DFT results

When unstrained SiO2 (P42/mnm) is measured, the optical gap is 8.75 eV (single crystal, 290 K, optical absorption threshold).
Q: What does HSE06@PBE give for orthorhombic tridymite (silicon dioxide) in C222₁, #20 (-2.4% biaxial strain in the (001) plane)?
A: The computed min. direct gap is 7.460 eV.

Task: estimate the PBE0@PBE result for tetragonal PbCdGeTe₄ in I4̄, #82.
Answer: computed min. direct gap 1.975 eV

Q: What does GW (G₀W₀@PBEsol) give for orthorhombic BC₂N in P222₁, #17 (-0.8% biaxial strain in the (010) plane)?
A: The computed min. direct gap is 3.541 eV.

Q: What does rVV10 give for orthorhombic GaB₂N₂P in Amm2, #38 (on the lattice of AlB2N2P)?
A: The computed min. direct gap is 1.134 eV.